NaBiTi2O6 (P4mm), +0.5% biaxial strain in the (001) plane by LDA -> volume 11.7 Å³ per atom
tetragonal NaLaTi2O6 (P4/mmm), under 12 GPa pressure by revPBE+U -> volume 11.5 Å³ per atom
monoclinic In3Ag5O4 (C2/m) by PET-OMAD-S (machine-learned potential) -> volume 19.1 Å³ per atom
tetragonal Pb2ScNbO6 (P4/mmm) by PBE -> volume 13.8 Å³ per atom
tetragonal GeHf5N8 (I-4) by PBE -> volume 13.3 Å³ per atom
tetragonal Fe (I4/mmm), biaxially strained by -2.4% in the (110) plane by PET-OMat-S (machine-learned potential) -> volume 10.1 Å³ per atom; vs measured: unstrained Fe (Im-3m): volume = 11.84 Å³/atom (diffraction)
NiAs-type ZrTe (P63/mmc) by LDA -> volume 22.8 Å³ per atom; vs measured: volume = 22.49 Å³/atom (diffraction)
wurtzite BeTe (P63mc) by PBEsol -> volume 22.1 Å³ per atom